optB88-vdW run on rock-salt ZrN, (001)-oriented surface, 6.9 Å film finished: workfunction = 2.57 eV; vs lab value: ZrN (Fm-3m): work function 3.9 eV
BLYP run on Pd, (001)-oriented surface, 15.5 Å film finished: workfunction = 4.91 eV; vs lab value: Pd (Fm-3m): work function 5 eV (polycrystal, preferred literature value)
r²SCAN run on gallium selenide (GaSe) in P6_3/mmc, (11-20)-oriented surface, 13.4 Å film finished: workfunction = 4.98 eV; vs lab value: GaSe (P-6m2): work function 5.2 eV (ultraviolet photoemission in ultrahigh vacuum)
r²SCAN run on Ti2CN in P4/mmm, (110) surface, 6.4 Å film finished: workfunction = 3.43 eV
LDA run on CaAg in Cmcm, (100) surface, 8.1 Å film finished: workfunction = 2.41 eV
vdW-DF-cx run on B1 Ga1 N1 Sb1 in P3m1, (11-20)-oriented surface, 5.2 Å film finished: workfunction = 4.54 eV
GGA-PBEsol run on Ge1 Mo1 Si1 in I4mm, (100)-oriented surface, 11.4 Å film finished: workfunction = 4.77 eV
GGA-PBEsol run on δ-AuSn in P6_3/mmc, (10-10)-oriented surface, 11.3 Å film finished: workfunction = 4.34 eV
GGA-PBEsol run on Ni2InSb in Pmn21, (100) surface, 7.7 Å film finished: workfunction = 4.56 eV
GGA-PBE run on C1 Hf1 N1 Zr1 in R3m, (11-20)-oriented surface, 6.5 Å film finished: workfunction = 3.35 eV
rev-vdW-DF2 run on iron chloride (FeCl2) in R-3m, sheet, 2 layers finished: workfunction = 5.69 eV
LDA run on C1 Hf2 N2 Ti1 in Imm2, (010)-oriented surface, 4.5 Å film finished: workfunction = 2.66 eV